Calculations on a CsAuC2(110) slab (P4/mmm, #123) (6.7-Å-thick slab) with DFT-r2SCAN yield an electron affinity of 2.29 eV.
Calculations on a sheet of gamma-InSe (1L) with rVV10 yield an electron affinity of 4.77 eV. When InSe (layered, R3m) is measured, the electron affinity is 4.45 eV (few layers).
Calculations on a sheet of PbMn2Br6 with HSE03 yield an electron affinity of 3.22 eV.
With DFT-HSE06, we obtain for a K2Hg2AsSb(11-20) slab (P3m1, #156) (7.0-Å-thick slab) an electron affinity of 3.40 eV.
Calculations on a sheet of GaBNP (C2/m, #12) (number of layers: 5) with r2SCAN+D3(BJ)-ATM yield an electron affinity of 3.96 eV.
With DFT-HSE06, we obtain for a sheet of ScGe2Sb3Te8 (Cm, #8) (1L) (remark: doubtful) an electron affinity of 4.42 eV.
Calculations on a SrAuP(001) slab (P213, #198) (9.8-Å-thick slab) with DFT-r2SCAN yield an electron affinity of 3.47 eV.
With DFT-r2SCAN, we obtain for a KInO2(11-20) slab (P63/mmc, #194) (6.6-Å-thick slab) an electron affinity of 2.10 eV.
Calculations on a Ga3Al2P4Sb(010) slab (Cm, #8) (7.9-Å-thick slab) with DFT-r2SCAN (remark: doubtful: the cell isn't fully relaxed) yield an electron affinity of 4.11 eV.
With DFT-PBEsol, we obtain for a GeS2(010) slab (Fdd2, #43) (9.4-Å-thick slab) an electron affinity of 4.64 eV.
With DFT-r2SCAN, we obtain for a sheet of In2SeS an electron affinity of 4.32 eV.
With r2SCAN+D3(BJ), we obtain for a sheet of NbTeSeI2 (C2/m) (2 layers) an electron affinity of 4.01 eV.
Calculations on a (001) film of PtN2 (~12 Å thick, outermost N replaced by As) with TM yield an electron affinity of 4.40 eV.
With r2SCAN+D3(BJ), we obtain for a sheet of Y2GeCl2 (R-3m, #166) (1L) an electron affinity of 4.05 eV.
With r2SCAN+D3(BJ)-ATM, we obtain for an In5AsSb4(010) slab (Cm, #8) (6.8-Å-thick slab) an electron affinity of 4.36 eV.
With DFT-HSE06, we obtain for a Li2BaAs2(100) slab (I4/mmm, #139) (13.5-Å-thick slab) an electron affinity of 2.18 eV.